Computed values

1. PdTe2, sheet, +1% biaxial strain in its plane: MACE-MPA-0 (machine-learned potential) (remark: without LO-TO splitting) top zone-centre optical mode 205 1/cm
2. HfTlAlBi2 [P-4m2]: PBEsol (remark: without LO-TO splitting) top zone-centre optical mode 256 1/cm
3. InS [P-6m2]: PBE+D3(BJ) (remark: without LO-TO splitting) top zone-centre optical mode 289 1/cm [measured: InS (Pnnm): highest zone-centre phonon 317.6 cm⁻¹ (single crystal, 300 K, Raman scattering)]
4. lanthanum aluminum oxide [P3m1], lattice fixed to that of GdAlO3: SevenNet-0+D3(BJ) (machine-learned potential) (remark: without LO-TO splitting) top zone-centre optical mode 698 1/cm
5. 4H-SiC [P63mc]: non-SCC DFTB (tight binding) (remark: without LO-TO splitting) top zone-centre optical mode 800 1/cm [measured: SiC (3-layer polytype, F-43m): highest zone-centre phonon 795 cm⁻¹ (Raman)]
6. MgSnN2 [I-42d]: PBEsol (remark: without LO-TO splitting) top zone-centre optical mode 636 1/cm
7. HgCdSe2 [P3m1]: PET-OMat-S (machine-learned potential) (remark: without LO-TO splitting) top zone-centre optical mode 169 1/cm
8. InGaAlAs3 [Imm2]: PBEsol (remark: without LO-TO splitting) top zone-centre optical mode 358 1/cm
9. FeTeS [Pmn21], [001]–[100] shear strain: +4.5%: PBE (remark: without LO-TO splitting) top zone-centre optical mode 338 1/cm
10. CsTlBr3 [Pm-3m]: SevenNet-0 (machine-learned potential) (remark: without LO-TO splitting) top zone-centre optical mode 111 1/cm
11. Ti2HgN2 [P4mm]: PET-OMAD-S (machine-learned potential) (remark: without LO-TO splitting) top zone-centre optical mode 657 1/cm
12. AlGaB2P4 [P-42m]: LDA (remark: without LO-TO splitting) top zone-centre optical mode 684 1/cm